{"compound": "monoclinic Lu(SeO3)F", "space_group": "#11", "method": "r²SCAN", "atomic volume [Å³/atom]": 16.0}
{"compound": "triclinic TiSn4O10", "space_group": "#2", "method": "r²SCAN", "atomic volume [Å³/atom]": 11.8}
{"compound": "tetragonal Ti2Cu3", "space_group": "#129", "method": "r²SCAN", "elongation of the equilibrium morphology": 1.09, "Wulff shape flatness": 1, "area-weighted mean surface energy from the Wulff construction [J m-2]": 2.077, "formation energy E_f of 5 nm NPs [eV/atom]": 0.089, "sphericity of the Wulff shape": 0.94}
{"compound": "rhombohedral Pd23HgSb12Te12", "space_group": "#146", "method": "r²SCAN", "crystal density [g/cm³]": 9.06, "energy above the convex hull of competing phases [meV atom⁻¹]": 28, "cohesion energy [eV/atom]": 3.55, "density of states at the Fermi energy [per eV per atom]": 0.42}
{"compound": "Zr2AlN", "space_group": "P63/mmc", "method": "PBEsol", "bulk modulus B0 [GPa]": 151}
{"compound": "monoclinic Ag2MgSiS4", "space_group": "#7", "method": "HSE06+D3", "calculated direct gap Eg^dir [eV]": 3.39, "crystal density [g/cm³]": 3.93, "energy above the convex hull of competing phases [meV atom⁻¹]": 16}
{"compound": "orthorhombic Ag2PbTe3", "space_group": "#71", "method": "r2SCAN+rVV10", "shear modulus [GPa]": 22, "E-modulus [GPa]": 57}
{"compound": "orthorhombic ScHfSi2", "space_group": "#38", "method": "r²SCAN", "ΔEf [eV/atom]": -0.85}
{"compound": "A15 Mo3Os", "space_group": "#223", "system": "(210)-oriented surface", "method": "r2SCAN+rVV10", "specific surface energy [J m-2]": 3.51}
{"compound": "tetragonal PtBe8Ge7As16", "space_group": "#82", "method": "r²SCAN", "atomic volume [Å³/atom]": 19.8}
{"compound": "CaCu5-type YFe5", "system": "(10-10)-oriented surface", "method": "RPBE", "remark": "on the Fe side of (10−10), next to Fe", "Ea(CH4(g) dissociative adsorption, RPBE) [eV]": 0.947, "CH4 dissociation TS energy (RPBE) [eV]": 0.95, "RPBE dissociative adsorption energy of CH4 (adjacent fragments) [eV]": 0.11}
{"compound": "Ti3NiSi3", "space_group": "C2/m", "method": "r²SCAN", "atomic volume [Å³/atom]": 14.1}
{"compound": "orthorhombic Sc3IrO", "space_group": "#63", "method": "r²SCAN", "elongation of the equilibrium morphology": 1.12, "Wulff shape flatness": 1.058, "dominant facet family's share of the equilibrium crystal shape (ECS) area [%]": 26, "area-weighted mean surface energy from the Wulff construction [J m-2]": 1.40, "formation energy E_f of 5 nm NPs [eV/atom]": -1.602, "sphericity of the Wulff shape": 0.95}
{"compound": "TlCaF3", "space_group": "R3m", "method": "a hybrid's calculation of manganese's light (HSE06 ΔSCF on r2SCAN+U's structure, scaled to measurement)", "Mn²⁺ photoluminescence (PL) energy [eV]": 2.217}
{"compound": "Fe3Pd8", "space_group": "C2/m", "method": "r²SCAN", "remark": "65% if the elements aren't told apart", "dominant facet family's share of the equilibrium crystal shape (ECS) area [%]": 33}
{"compound": "tetragonal Ho2CoGa8", "space_group": "#123", "method": "r²SCAN", "crystal density [g/cm³]": 8.20, "energy above the convex hull of competing phases [meV atom⁻¹]": 10, "density of states at the Fermi energy [per eV per atom]": 0.32}